DFT results

Calculations on SiO2 in R32 (at 5 GPa) with OFR2 yield a calculated lowest direct bandgap of 5.490 eV. Experiment gives SiO2 (P42/mnm) at ambient pressure an optical gap of 8.75 eV (single crystal, 290 K, optical absorption threshold).